First-principles data

alpha-rubidium tetrafluoroaluminate (P4/mbm) | DFT-PBE | energy of formation -3.3 eV/atom
anticotunnite sodium sulfide | DFT-HSE06 | energy of formation -1.1 eV/atom; vs expt.: Na2S (Fm-3m): formation enthalpy -365 kJ/mol (298 K, thermochemical tables)
LiGeP (P63mc) | rev-vdW-DF2 | energy of formation -0.3 eV/atom
nickel monoboride (NiB) (Pnma) | DFT-r2SCAN | energy of formation -0.2 eV/atom; vs expt.: NiB (orthorhombic, Cmcm): formation enthalpy -46.4 kJ/mol (298 K)
AlIrTh (Pnma) | DFT-r2SCAN | energy of formation -1.0 eV/atom
CoHfTa (Fddd) | DFT-PBE | energy of formation -0.2 eV/atom
silver antimony sulfide (AgSbS₂) (Fdd2) | HSE06+D3 | energy of formation -0.2 eV/atom; vs expt.: AgSbS2 (phase not stated): formation enthalpy -103 kJ/mol (298 K, EMF)
PdPtSi (I4̄m2) | DFT-r2SCAN | energy of formation -0.7 eV/atom
ClEu₂PPt (R3m) | DFT-r2SCAN | energy of formation -1.7 eV/atom
BeLi₂O₂ (Fdd2) | DFT-r2SCAN | energy of formation -2.3 eV/atom
Li2Cu3MgO6 (P-1) | DFT-r2SCAN | energy of formation -1.4 eV/atom
CoGeLi₂ (F4̄3m), no spin | DFT-r2SCAN | energy of formation -0.1 eV/atom
FeRhPtCu (F-43m) | DFT-r2SCAN | energy of formation -0.2 eV/atom
cesium lithium sulfate (CsLiSO₄) (F4̄3m) | DFT-PBEsol | energy of formation -2.0 eV/atom
Be₃O₄Sr (P6̄2c) | r²SCAN+rVV10 | energy of formation -3.0 eV/atom
CoReSi (Ama2) | DFT-r2SCAN | energy of formation -0.3 eV/atom
In₂Mg₂Te₅ (P1) | DFT-PBE | energy of formation -0.6 eV/atom
MnSnTe₄Tl₂ (I4̄2m) | DFT-PBE | energy of formation -0.2 eV/atom
Cs2MnVF6 (P-6m2) | r²SCAN+U | energy of formation -3.0 eV/atom
VS (I41md) | DFT-PBE | energy of formation -0.9 eV/atom; vs expt.: VS (B8, P63/mmc): formation enthalpy -188 kJ/mol (298 K)
ScCo4As2 (P42/mnm) | DFT-r2SCAN | energy of formation -0.4 eV/atom
Ba₂FeO₆Ru (Fm3̄m) | DFT-r2SCAN | energy of formation -2.2 eV/atom
RbICl2 (Pa-3) | DFT-r2SCAN | energy of formation -1.3 eV/atom; vs expt.: RbICl2 (Pnma): formation enthalpy -491.3 kJ/mol (powder, reaction calorimetry with aqueous silver nitrate)
Ag₂RaSe₄Si (I222) | r²SCAN+rVV10 | energy of formation -0.9 eV/atom
Fe₄HfN₅ (R3m) | DFT-r2SCAN | energy of formation -0.5 eV/atom
Ag₂Br₅La₂O₂ (C2/m) | DFT-r2SCAN | energy of formation -1.9 eV/atom
Ca₂Ir₃Zn₁₄ (R3̄m) | DFT-r2SCAN | energy of formation -0.3 eV/atom
Fe₅Ti₂ (P6/mmm) | DFT-PBE | energy of formation -0.2 eV/atom
AcIn₃ (Pm3̄m) | DFT-r2SCAN | energy of formation -0.5 eV/atom
Mn₃RhSc₂ (R3̄m) | DFT-r2SCAN | energy of formation -0.4 eV/atom
Cu₃FeSb₂ (I4̄2d) | DFT-r2SCAN | energy of formation 0.2 eV/atom
MnCrSbO6 (P42nm) | DFT-r2SCAN | energy of formation -2.0 eV/atom